DFT results

[HSE12s] tetragonal CaIr2SiPb [#107] (remark: without LO-TO splitting): highest optical phonon frequency at Γ = 394 cm⁻¹
[DD-r2SCANH] orthorhombic Al3P2As [#44], biaxially strained by -1.6% in the (001) plane: computed VBM–CBM gap = 2.21 eV
[DFT (r2SCAN)] tetragonal BeGeSb2 [#122]: atomic volume = 25.5 Å3/atom
[SOGGA] orthorhombic CrIr5 [#65]: atomic volume = 13.5 Å3/atom
[HSE03] rhombohedral ordered Mg0.4Cd0.6S0.6Se0.4 [#160], biaxially strained by +3% in the (0001) plane: computed minimum direct band gap = 1.782 eV
[DFT (r2SCAN)] tetragonal AuGaTe2 [#122] (remark: without LO-TO splitting): highest optical phonon frequency at Γ = 199 cm⁻¹
[PBEsol+U] monoclinic LuGdO4 [#8]: max. atomic spin moment m_s = 6.848 μB
[PET-MAD-S 1.6 (machine-learned potential)] monoclinic ordered CuGaTe0.5S1.5 [#5]: transverse wave speed c_T in a polycrystalline solid = 2.500 km s⁻¹, elastic Debye temperature θ_D = 303.7 K
[DFT (PBEsol)] monoclinic Cs2SrSn2SeS3 [#8]: bulk elastic modulus = 23 GPa
[PBEsol+D3(BJ)] trigonal In2Al4P5As [#156] (remark: doubtful: it includes the strain energy of another functional's geometry): enthalpy of formation = -0.35 eV/atom
[PET-OMat-S (machine-learned potential)] CuGa3Sb2Se2 [P-4m2], on the lattice of CuGa3As2Se2 (remark: without LO-TO splitting): highest optical phonon frequency at Γ = 264 cm⁻¹
[PET-MAD-S 1.6 (machine-learned potential)] anatase (TiO2), +1.5% [110] uniaxial strain: average κ_L at room temperature = 7.693 W m-1 K-1, κ_ph(300 K) perpendicular to the c axis = 9.299 W m-1 K-1, lattice thermal conductivity in the c direction at room temperature = 4.481 W m-1 K-1, average lattice thermal conductivity of the isotopically pure crystal at room temperature = 7.713 W m-1 K-1; vs measured: TiO2 (I41/amd): thermal conductivity 13.9 W/(m K) (film, 345 nm, in the basal plane, 295 K, beam-offset time-domain thermoreflectance), thermal conductivity 4.3 W/(m K) (film, 345 nm, along c, 295 K, time-domain thermoreflectance); TiO2 (anatase, I41/amd): thermal conductivity 5.7 W/(m K) (300 nm polycrystalline sputtered film, through-thickness, electrical conductivity below 3 S/m, pulsed light heating thermoreflectance)
[OFR2] orthorhombic ZrTi2C [#65]: computed VBM–CBM gap = 0.00 eV
[DFT (r2SCAN)] Au2Al [C2/m] (remark: without LO-TO splitting): highest optical phonon frequency at Γ = 299 cm⁻¹
[HSE06+D3(BJ)] N [C2/c], at 6 GPa: lowest zone-center optical phonon frequency (negative if imaginary) = 107.2 cm⁻¹
[SevenNet-0+D3(BJ) (machine-learned potential)] triclinic Ba4Y3BiO10 [#1]: atomic volume = 20.7 Å3/atom
[optB88-vdW] orthorhombic YScN2 [#59], biaxially strained by +1.5% in the (001) plane (remark: doubtful: the gap is so narrow that the bands may be crossed or inverted): computed VBM–CBM gap = 0.06 eV
[hybrid DFT (HSE06)] rhombohedral Sn7STe6 [#166] (remark: doubtful: the gap is so narrow that the bands may be crossed or inverted): computed minimum direct band gap = 0.155 eV
[hybrid DFT (HSE06)] tetragonal RuNiCu [#107]: computed VBM–CBM gap = 0.00 eV
[DFT (PBEsol)] trigonal MgHg2Zn3Se6 [#156]: enthalpy of formation = -0.57 eV/atom
[hybrid DFT (HSE06)] tetragonal Zr3AgZn2 [#123], biaxially strained by -1.6% in the (001) plane: density of states within about 0.2 eV of the Fermi energy = 0.468 states/eV per atom, strain energy = 2.568 meV per atom, mean in-plane stress σ_∥ (positive = tensile) = -1.509 GPa
[hybrid DFT (HSE06)] spinel MgV2O4 [#227], uniaxial ε_[001] = +1.6%, ε_⊥ = 0 (remark: not the ground state): magnetization M = 0.57 Bohr magnetons per atom
[HSE12+SOC] BaSr3Bi2O [Immm]: computed VBM–CBM gap = 1.04 eV
[hybrid DFT (HSE06)] rhombohedral Y2B [#166]: atomic volume = 27.5 Å3/atom
[r2SCAN+SOC] trigonal Hg3Mg3S5Te [#156]: enthalpy of formation = -0.92 eV/atom
[DFT (PBEsol)] rhombohedral ordered Cd0.8Zn0.2S0.8Se0.2 [#160], biaxially strained by +1.2% in the (0001) plane (remark: doubtful): average electronic part of the relative permittivity = 6.683, direction-averaged n(0) = 2.585
[PET-OMat-S (machine-learned potential)] orthorhombic Ba2AlSi3 [#44]: lowest zone-center optical phonon frequency (negative if imaginary) = 91.57 cm⁻¹
[MS-B86bl] Sc3In3GaN7 [R3m]: electron effective mass m* = 0.35 m0
[hybrid DFT (HSE06)] orthorhombic NiPdAg4 [#47]: bulk elastic modulus = 113 GPa
[DFT (PBEsol)] tetragonal TaGaAl2 [#139]: lowest zone-center optical phonon frequency (negative if imaginary) = 111.5 cm⁻¹, phonon-limited basal-plane resistivity at room temperature = 21.23 uOhm cm, phonon-limited resistivity along the c axis at room temperature = 25.85 uOhm cm, λ = 0.133, electron mean free path at room temperature = 28.55 nm
[r2SCAN+D3(BJ)] monoclinic Sc2InSbTe6 [#8]: crystallographic density D_x = 5.788 g/cm3, ⟨d_NN⟩ = 2.891 Å, unit cell dimension a = 20.69 Å, unit cell dimension b = 4.156 Å, lattice constant c = 7.363 Å, conventional unit cell angle β = 98.39 °
[PBEsol+SOC] cubic perovskite CsVF3: max. atomic spin moment m_s = 2.631 μB, magnitude of the largest atomic orbital magnetic moment = 0.044 μB